Computed values

triclinic NiS2O7 (P-1, triclinic) by AM05 => net magnetization 0.20 Bohr magnetons per atom
calcium ferrite-type CaAl2O4, at 16 GPa by DFT-r2SCAN => a 8.695 Å, lattice constant b 2.807 Å, c lattice constant 10.10 Å, ρ 4.256 g/cm³, mean nearest-neighbour distance 1.934 Å, shortest O–X distance (X in the first shell) 1.855 Å [lab value: CaAl2O4 (P21/c) at ambient pressure: density = 2.98 g/cm³; CaAl2O4 (Pnma): a = 8.92, b = 2.871, c = 10.316 Å (powder, X-ray diffraction, on the paper's own axes)]
orthorhombic ZnBi2O6 (Pnnm, orthorhombic), on the lattice of NiBi2O6 by DFT-r2SCAN => calculated VBM–CBM gap 0.34 eV [lab value: unstrained ZnBi2O6 (P42/mnm): band gap = 1.7 eV (powder, optical band gap)]
rhombohedral PtCu6 (R-3, rhombohedral) by WC => mean atomic volume 12.1 Å3/atom